Calculated properties

cubic perovskite barium stannate; PET-OMat-S (machine-learned potential); volume 14.7 Å3/atom; vs experiment: volume 13.87 Å³/atom (diffraction)